DFT results

Crystal; Symmetry; Case; expt.; Functional; Remark; V/N [A^3/atom]
SZO (SrZrO3); Pnma; +2% biaxial strain in the (100) plane; unstrained SrZrO3 (Pnma): volume 13.79 Å³/atom (diffraction); DFT (PBEsol); -; 14.0
BaPbSn2O6; R32; -; -; SevenNet-l3i5 (machine-learned potential); -; 14.4
CsMnO2; Fd-3m; -; -; DFT-LDA; -; 18.6
Ni3Fe; P63/mmc; -; Ni3Fe (Pm-3m): volume 11.14 Å³/atom (diffraction); DFT (PBEsol); -; 10.6
CaCoRuGe2; F222; I-4m2 order; -; SevenNet-0 (machine-learned potential); -; 17.6
AlMo5; Cmmm; +1.5% biaxial strain in the (010) plane; -; HSE06 hybrid DFT; -; 15.5
SrMg2Au2Al2; R-3m; -; -; TPSS; -; 22.5
Ga5Al3Sb8; R3m; -; -; PET-OMAD-S (machine-learned potential); -; 28.7
YFeC2; P4/nmm; -; -; PET-OMat-S (machine-learned potential); -; 11.5
Mn3Sn; Pm-3m; -; Mn3Sn (P63/mmc): volume 15.77 Å³/atom (diffraction); DFT-LDA; not the ground state; 12.8
RaAg2SiS4; I222; -; -; r2SCAN meta-GGA; -; 24.1
Ba6Ni5O15; R32; at 6 GPa; -; MACE-MPA-0 (machine-learned potential); -; 13.6
polonium (Po); P3221; -; Po (Pm-3m): volume 37.43 Å³/atom (283 K, diffraction); PET-MAD-S 1.6 (machine-learned potential); -; 37.9
Ni2Mo2Si3Ge; P4mm; -; -; BEEF-vdW; -; 13.3
Mn5PtPdNi3; Amm2; -; -; PET-OMat-S (machine-learned potential); -; 13.5
Sc8AsP5Te2; Immm; -; -; HSEsol; -; 19.9